Simulation summary

| Crystal | Symmetry | Case | Theory | Remark | Result | experimental value |
|---|---|---|---|---|---|---|
| Ag3Cu3Sn2 | Pmm2 | +1.5% biaxial strain in the (001) plane | PBEsol | doubtful | shortest Cu nearest-neighbour distance 2.697 angstrom | - |
| Ti2S3Se | - | sheet | rSCAN | - | workfunction 5.72 eV | - |
| antiperovskite NiFe3N | - | - | MACE-MPA-0 (machine-learned potential) | - | atomic volume 10.5 A^3/atom | - |
| ZrGeSi2O8 | I-4 | -0.75% biaxial strain in the (001) plane | PBEsol | - | atomic volume 9.4 A^3/atom | - |
| ordered Hf0.25Ti0.75Se2 | #65 | - | PBEsol | - | E_f -0.80 eV per atom | - |
| In3GaO6 | R3 | -3% biaxial strain in the (0001) plane | PBEsol | - | length of lattice vector a 5.231 angstrom; c lattice constant 14.68 angstrom; D_calc 7.309 g/cm³; mean NN distance 2.024 angstrom; shortest In nearest-neighbour distance 2.085 angstrom; d_max from In to its first coordination shell 2.252 angstrom | - |
| alpha-quartz GeO2 | P3221 | +0.75% uniaxial strain along [1-100] | WC | - | atomic volume 13.3 A^3/atom | unstrained GeO2 (P3121): volume = 13.54 Å³/atom (298 K, diffraction) |
| ordered PbS0.5Se0.5 | #166 | (0001) plane strained biaxially by -0.75% | PBE | - | atomic volume 28.3 A^3/atom | - |